Calculated properties

Within PET-OMat-S (machine-learned potential), Co7Pd3 (space group #156) ([1-100] axis strained uniaxially by -1%) is found to have a cell volume per atom of 12.3 Å³ per atom. B1 BaO (external pressure of 1 GPa) was studied in r²SCAN, where its cell volume per atom equals 21.5 Å³ per atom. Within rigid-ion Morse (force field), MgZn2O3 (space group #36) (Cmc21 ordered phase, 33% dissimilar pairs) is found to have a cell volume per atom of 11.8 Å³ per atom. PtCoB2 (space group I-4m2) was studied in RPBE, where its cell volume per atom equals 9.6 Å³ per atom. Within GGA-PBEsol, ScGaN2 (space group Pmc21) is found to have a cell volume per atom of 12.7 Å³ per atom. Within PET-OMat-S+D3(BJ) (machine-learned potential), HfZrSe4 (space group #119) ([001] axis strained uniaxially by +1.5%) is found to have a cell volume per atom of 25.6 Å³ per atom. half-Heusler ZrCoSb was studied in GGA-PBE, where its cell volume per atom equals 18.8 Å³ per atom. rock-salt YAs was studied in GGA-PBEsol, where its cell volume per atom equals 23.8 Å³ per atom. Measurements on it find a volume of 24.21 Å³/atom (diffraction). Within rSCAN, D022 TiAl3 (space group #139) is found to have a cell volume per atom of 15.6 Å³ per atom. Within GGA-PBEsol, NbW2Mo (space group #35) (ε_biax = -1% in the (010) plane) is found to have a cell volume per atom of 15.8 Å³ per atom. Zr2AgCuSi4 (space group #115) ([110] axis strained uniaxially by -1%) was studied in GGA-PBEsol, where its cell volume per atom equals 15.8 Å³ per atom. Within DFT-LDA, PbPt3S4 (space group Pmmm) is found to have a cell volume per atom of 20.4 Å³ per atom. Within GGA-PBEsol, MgMn6Sn6 (space group #191) (ferromagnetically ordered) is found to have a cell volume per atom of 16.8 Å³ per atom. zinc-blende ZnS was studied in PET-OMat-S (machine-learned potential), where its cell volume per atom equals 20.2 Å³ per atom. Experiment gives it a volume of 19.09 Å³/atom (diffraction). Ca2Ag3Ga3 (space group Pm) (+3% biaxial strain in the (010) plane) was studied in PET-OMat-S (machine-learned potential), where its cell volume per atom equals 22.3 Å³ per atom. Within rigid-ion Morse (force field), Sr2ZrTiO6 (space group #25) (remark: doubtful) is found to have a cell volume per atom of 13.2 Å³ per atom. Within r²SCAN, H4MgO2Cl2 (space group #12) (remark: doubtful) is found to have a cell volume per atom of 12.4 Å³ per atom. Experiment gives it a volume of 12.65 Å³/atom (298 K, diffraction). Within PBE+D3, alpha-SnO (ε_biax = -0.75% in the (001) plane) is found to have a cell volume per atom of 18.4 Å³ per atom. When unstrained SnO (P4/nmm) is measured, the volume is 17.46 Å³/atom (diffraction). 2H-WSSe (space group #186) was studied in PBE+D3(BJ), where its cell volume per atom equals 18.5 Å³ per atom. BaPtSi (space group #198) was studied in GGA-PBE, where its cell volume per atom equals 25.3 Å³ per atom. Ga7Te10 (space group #155) ([1-100] axis strained uniaxially by +1.2%) was studied in GGA-PBEsol, where its cell volume per atom equals 30.9 Å³ per atom. When unstrained Ga7Te10 (R32) is measured, the volume is 31.10 Å³/atom (diffraction). θ-Al2Cu (space group I4/mcm) was studied in MACE-MPA-0 (machine-learned potential), where its cell volume per atom equals 14.9 Å³ per atom. In the lab, it shows a volume of 14.96 Å³/atom (diffraction). Hf2ZrTiS8 (space group P-42m) (at 5 GPa) was studied in MACE-MPA-0 (machine-learned potential), where its cell volume per atom equals 19.3 Å³ per atom. Within GFN1-xTB (tight binding), SnGeSi (space group P3m1) (-2.4% uniaxial strain along [0001]) is found to have a cell volume per atom of 26.0 Å³ per atom. Within PET-OMat-S (machine-learned potential), Y2O2Se (space group #139) (external pressure of 1.5 GPa) is found to have a cell volume per atom of 17.6 Å³ per atom. Within GGA-PBE, Pb2SSe (space group #123) is found to have a cell volume per atom of 28.6 Å³ per atom. Within GGA-PBEsol, Be12V (space group #139) (ε_biax = -1% in the (001) plane) is found to have a cell volume per atom of 8.2 Å³ per atom. Within GGA-PBE, HfMoN2 (space group Imm2) (-1.5% uniaxial strain along [100]) is found to have a cell volume per atom of 10.9 Å³ per atom. Within PBE+D3(BJ), WSeTe (space group #186) (ε_biax = -0.75% in the (0001) plane) is found to have a cell volume per atom of 21.7 Å³ per atom. Cd5Zn3SSe7 (space group #160) (ε_biax = -3.6% in the (0001) plane) was studied in PET-OMat-S (machine-learned potential), where its cell volume per atom equals 25.8 Å³ per atom. Within SevenNet-l3i5 (machine-learned potential), Cd2TeS (space group #123) is found to have a cell volume per atom of 25.0 Å³ per atom. Within MACE-MPA-0 (machine-learned potential), PbSb2O6-type CaSb2O6 is found to have a cell volume per atom of 13.9 Å³ per atom. When it is measured, the volume is 13.27 Å³/atom (294 K, diffraction).